First-principles data

formula	space group	system	theory	remark	volume per atom [Å³/atom]	observed
TaWSi4	Cmmm	-	DFT-PBE	-	14	-
Be1 Pb1 S2	I4/mcm, tetragonal	-	DFT-r2SCAN	-	19	-
Ag1 Cl6 Rb2 Sb1	Fm-3m, cubic	-	DFT (LDA)	-	28	-
InAgF2Cl2	P4mm	at 1 GPa	PBE+D3(BJ)	-	18	-
wurtzite aluminum antimonide	-	(0001) biaxial strain, ε = +2.4%	MACE-MPA-0 (machine-learned potential)	-	31	unstrained AlSb (F-43m): volume 28.86 Å³/atom (diffraction)
Co1 Fe1 Mn2	Immm, orthorhombic	-	PET-OMat-S (machine-learned potential)	-	11	-
BaAg2Se2	I4/mmm	-	PET-OMat-S (machine-learned potential)	-	26	-
Co1 Fe1 Mn1	P3m1, trigonal	-	SevenNet-0 (machine-learned potential)	-	11	-
Ag3 Hg2 Zr3	Pmm2, orthorhombic	-	DFT-PBEsol	-	19	-
gamma-molybdenum monocarbide	-	-	DFT-PBEsol	-	10	-
ordered CdS$_{0.5}$Se$_{0.5}$	R3m, rhombohedral	(0001) biaxial strain, ε = +1%	DFT-PBEsol	-	27	-
InAlN2	P-4m2	-	DFT (LDA)	-	12	-
InB3Sb4	R3m	-	PET-OMat-S (machine-learned potential)	-	22	-
Co1 Fe1	Cmm2, orthorhombic	-	MACE-MPA-0 (machine-learned potential)	-	12	Co1 Fe1 (Pm-3m): volume 11.66 Å³/atom (diffraction)
ordered Ge$_{0.5}$Si$_{0.5}$P	P3m1, trigonal	-	DFT (LDA)	-	23	-
In1 O2 Sc1 Se1	P2/m, monoclinic	-	PET-OMAD-S (machine-learned potential)	-	17	-
Mn1 V1 Zn6	P4/mmm, tetragonal	-	DFT-PBEsol	doubtful	13	-
CaFCl	P63/mmc	+1% biaxial strain in the (11-20) plane	DFT-PBE	-	19	unstrained CaFCl (P4/nmm): volume 17.23 Å³/atom (diffraction)
As2 Cr2 I2 V1	C2/m, monoclinic	[001] axis strained uniaxially by +2.4%	DFT-PBEsol	-	23	-
neodymium cuprate	I4/mmm, tetragonal	-	DFT (LDA)	-	12	volume 13.53 Å³/atom (diffraction)
copper germanium telluride	Imm2, orthorhombic	(100) biaxial strain, ε = +2%	PET-OMat-S (machine-learned potential)	-	28	-
Al7 Mo6	R-3m, rhombohedral	[11-20] axis strained uniaxially by +1.6%	DFT-PBEsol	-	15	-
zinc telluride	P6$_3$mc, hexagonal	[0001] axis strained uniaxially by -1%	DFT-PBEsol	-	28	unstrained ZnTe (F-43m): volume 28.08 Å³/atom (diffraction)
Ag3 Co2 Cu1 Sn2	Amm2, orthorhombic	[100] axis strained uniaxially by -1.5%	DFT-PBEsol	-	16	-